Computed values

Ga3Cu3SeS5 [P31m] | r2SCAN | volume per atom 17.5 Å³ per atom
ordered Hg0.375Zn0.625S0.75Te0.25 [P3m1], +1% uniaxial strain along [0001] | r2SCAN | unit-cell edge length a 4.065 Å | unit-cell parameter c 27.06 Å | density 5.902 g/cm3 | average nearest-neighbor distance 2.426 Å | d_min(S–first shell) 2.307 Å | longest center-to-vertex distance in the S coordination polyhedron 2.562 Å
TaSTe [F-43m], on the lattice of HfSTe | PET-OMat-S (machine-learned potential) | longitudinal sound velocity vl (polycrystalline) 2.401 km s⁻¹ | polycrystalline transverse sound velocity 1.218 km s⁻¹ | Debye temperature from elastic constants 133.5 K
InGa2 [I4/mmm], +2% biaxial strain in the (001) plane | r2SCAN | unit-cell edge length a 3.449 Å
ordered In0.5Ga0.5BAs2 [Cm] | r2SCAN | threshold energy for strong absorption (10 per micrometer) 2.265 eV | reflectivity at 589 nm 36.51 % | refractive index at 589 nm 4.027 | optical extinction coefficient at a wavelength of 589 nm 0.314 | refractive index at 193 nm 1.538 | optical extinction coefficient at a wavelength of 193 nm 2.871
Fe3Al [Fm-3m], +2% biaxial strain in the (111) plane, other dimensions held | PBEsol | average nearest-neighbor distance 2.450 Å | d_min(Al–first shell) 2.456 Å | longest center-to-vertex distance in the Al coordination polyhedron 2.494 Å
MgCoIrSn [F-43m], -3% biaxial strain in the (110) plane | vdW-DF-cx | total magnetic moment per atom 0.04 μ_B/atom
Sr3SiO [Pnma] | r2SCAN | volume per atom 25.8 Å³ per atom [experiment: volume 25.54 Å³/atom (diffraction)]
AuSbS2 [Pnma] | evGW@r²SCAN | threshold energy for strong absorption (10 per micrometer) 1.954 eV | reflectivity at 589 nm 42.14 % | refractive index at 589 nm 4.558 | optical extinction coefficient at a wavelength of 589 nm 0.787 | refractive index at 193 nm 1.907 | optical extinction coefficient at a wavelength of 193 nm 2.022
PbS [Cmcm], at 6 GPa | r²SCAN+rVV10 | threshold energy for strong absorption (10 per micrometer) 1.933 eV | reflectivity at 589 nm 45.90 % | refractive index at 589 nm 5.051 | refractive index at 193 nm 1.306 | optical extinction coefficient at a wavelength of 193 nm 2.181 [experiment: PbS (Fm-3m) at ambient pressure: refractive index 4 (at 1000 nm)]
NaCu2VSe4 [P-42m] | r2SCAN | volume per atom 27.5 Å³ per atom
C2H7ClN4O5 [P21/c], at 6 GPa | LDA | theoretical Eg (direct) 4.634 eV
Ga5In2P4Sb3 [R3m] | r2SCAN | formation enthalpy -0.23 eV/atom
SrPtCu4 [P-6m2] | PET-OMat-S (machine-learned potential) | G_VRH 39.50 GPa | E_VRH 104.4 GPa | second-order elastic constant C11 133.4 GPa | second-order elastic constant C12 70.13 GPa | second-order elastic constant C13 74.45 GPa | second-order elastic constant C33 187.1 GPa
ScSiGe [Cmcm], on the lattice of ScAlGe | r2SCAN | DOS near EF (about ±0.2 eV) 0.360 states/eV per atom
Zr3NiLiCuAl3 [P-62c], at 6 GPa | r2SCAN | unit-cell edge length a 6.443 Å | unit-cell parameter c 7.905 Å | density 5.653 g/cm3 | average nearest-neighbor distance 2.537 Å | d_min(Cu–first shell) 2.488 Å | longest center-to-vertex distance in the Cu coordination polyhedron 2.780 Å
V2MoGe2 [P4/mbm] | HSE06 | DOS near EF (about ±0.2 eV) 0.529 states/eV per atom
Mg3SeTe2 [I-4m2] | PET-MAD-S 1.6 (machine-learned potential) | lowest ω_opt(Γ) (< 0 if imaginary) 53.52 1/cm
LiScTaCoCu2Al3 [Pm], +1.6% biaxial strain in the (001) plane, other dimensions held | r²SCAN+SOC | DOS near EF (about ±0.2 eV) 0.665 states/eV per atom
Sr2CdH6 [I4/mmm] | SevenNet-l3i5 (machine-learned potential) (remark: doubtful: it relaxed to a cell whose proportions differ from the given one's by over 8%) | G_VRH 21.31 GPa | E_VRH 53.61 GPa | second-order elastic constant C11 72.50 GPa | second-order elastic constant C12 14.46 GPa | second-order elastic constant C13 27.10 GPa | second-order elastic constant C33 50.62 GPa
Cs2InBiBr6 [Fm-3m], +2% biaxial strain in the (001) plane | PBEsol | effective mass of electrons 0.13 m₀
FeSi-type RuSi [P213], +2.4% uniaxial strain along [110], other dimensions held | LDA | theoretical band gap 0.15 eV [experiment: unstrained RuSi (P213): band gap 0.31 eV (activated resistivity)]
Hf3SSe5 [P31m] | rev-vdW-DF2 | B0 35 GPa
MgMoN2 [P63mc] | SCAN | volume per atom 10.7 Å³ per atom [experiment: MgMoN2 (P63/mmc): volume 9.68 Å³/atom (298 K, diffraction)]
MgMnCuPt [F-43m] | r2SCAN (remark: not the ground state) | B0 119 GPa
Cu2ZnSnS4 [C2] | HSE06 | theoretical band gap 1.36 eV
RuCoCuAl [P4mm] | PBEsol | volume per atom 12.1 Å³ per atom
NbPt [R-3m] | r²SCAN-L (remark: doubtful) | mean Fermi speed 5.633 10⁵ m/s
Ba3FeTa2O9 [P-3m1], +3% biaxial strain in the (0001) plane | PBEsol | theoretical band gap 0.00 eV
paramontroseite VO2 [Pnma], -2.4% biaxial strain in the (010) plane | HSE06 | total magnetic moment per atom 0.33 μ_B/atom
ZrCo5 [F-43m], -2.4% uniaxial strain along [111] | EAM (force field) | volume per atom 12.5 Å³ per atom
PbMgYTaO6 [F-43m] | MS2 | effective mass of electrons 0.82 m₀